compound  symmetry  system  method  remark  result  measured
LiRbSe  P4/nmm, #129  -1.2% uniaxial strain along [100]  DFT (PBEsol)  -  ε(0) 8.4  -
CaNi2O4Sr  I4/mmm, #139  -  AM05  -  net spin moment 0.16 μB/atom  -
Co3Ir  Imm2, #44  -  DFT (r2SCAN)  -  net spin moment 1.42 μB/atom  -
GdIn2MgPd4  R-3m, #166  -  MACE-MPA-0 (machine-learned potential)  -  elastic stiffness constant C44 19.14 GPa; VRH Poisson's ratio 0.387; longitudinal sound speed in the polycrystalline material 3.707 km/s; polycrystalline shear wave velocity 1.595 km/s; ΘD (elastic) 202.5 K  -
H2Mg2O3  P-3m1, #164  -  RPA@r2SCAN  doubtful: it includes the strain energy of another functional's geometry  enthalpy of formation -2.21 eV/atom  -
IrMoNi3Rh3  P-4m2, #115  -  hybrid DFT (HSE06)  -  atomic volume 12.7 Å³ per atom  -
C2H18CdN2O12S2  P-1, #2  -  HSE06+D3  -  atomic volume 8.8 Å³ per atom  volume 9.09 Å³/atom (293 K, diffraction)
C2Lu3  P-3m1, #164  -  hybrid DFT (HSE06)  -  elastic stiffness constant C33 79.79 GPa; elastic stiffness constant C44 9.74 GPa; VRH Poisson's ratio 0.277  -
IrCo6Ni5  Cmmm  -  PET-OMat-S (machine-learned potential)  -  lowest optical-branch frequency at the BZ center (negative for an imaginary mode) 124.9 cm^-1  -
AlBaO4Y  I4mm, #107  -  SCAN+rVV10  -  conduction-band effective mass 0.55 m₀  -
Ba2CoCuN  P4/mmm  -  r2SCAN+rVV10  -  atomic volume 22.5 Å³ per atom  -
C16H11ClO  P1  -  TM  -  computed minimum direct band gap 2.280 eV  -
Ge2SeSnTe2  I4/mmm, #139  -  B3LYP  doubtful  computed electronic band gap 0.82 eV  -
AlMnNbNi  F-43m, #216  on the lattice of NbMnIrAl  DFT (r2SCAN)  -  computed electronic band gap 0.00 eV  -
Ba2ZnS3  Pnma  +1.6% biaxial strain in the (001) plane, other dimensions held  hybrid DFT (HSE06)  -  computed electronic band gap 2.95 eV  unstrained Ba2ZnS3 (Pnma): band gap 3.18 eV (powder, optical absorption spectrum)
SSeSn2Te2  C2, #5  C2 order with 50% unlike pairs  DFT (r2SCAN)  doubtful: it includes the strain energy of another functional's geometry  enthalpy of formation -0.22 eV/atom  -
B2 AlNi  Pm-3m, #221  -  DFT (r2SCAN)  -  bulk modulus B0 184 GPa  bulk modulus 166 GPa
2H-LiSe2Ta  P63/mmc, #194  -  SevenNet-0 (machine-learned potential)  -  arithmetic mean of the Voigt and Reuss shear moduli 24.04 GPa; Young's modulus E in the Hill approximation 63.84 GPa; elastic stiffness constant C11 117.0 GPa; elastic stiffness constant C12 66.37 GPa; elastic stiffness constant C13 27.60 GPa; elastic stiffness constant C33 94.32 GPa  -
Cd3AlGa2Bi3Te3  Cc  -  DFT (PBEsol)  -  enthalpy of formation -0.14 eV/atom  -
NiNbO3  R-3c  -  hybrid DFT (HSE06)  -  computed electronic band gap 0.00 eV  -
Ba2BiPd4Sn3  P-4m2, #115  -  hybrid DFT (HSE06)  -  enthalpy of formation -0.82 eV/atom  -
Ag2CuPS4  Aem2, #39  -  WC  -  computed electronic band gap 0.93 eV  -
C6H2B2Cl2Se4  P-1  -1% biaxial strain in the (001) plane  DFT-LDA  -  conduction-band effective mass 1.34 m₀  -
MnCr6Ga6  Immm  -  DFT (r2SCAN)  -  D_calc 7.189 g/cc; avg. NN distance rNN 2.518 Å; lattice parameter along the a axis 4.945 Å; unit-cell parameter b 8.557 Å; c 8.573 Å; ⟨d⟩ from the Cr site to its 10 NNs 2.522 Å  -